Computed values

AlGaScN₃ in #107, S_N (next to 1 Al, 1 Ga and 4 Sc), doped with 6.67% sulfur and biaxially strained by -2% in the (001) plane by revPBE (remark: doubtful) => computed largest Eg near the Fermi energy 0.725 eV
CuPt-ordered GaP₀.₅As₀.₅, S_P, 14.3% S-doped by RPBE+D3 => computed largest Eg near the Fermi energy 0.624 eV, computed E_gap (HOMO-LUMO) 0.000 eV; vs experimental value: undoped GaP0.5As0.5 (alloy, F-43m): band gap 2.0 eV (300 K)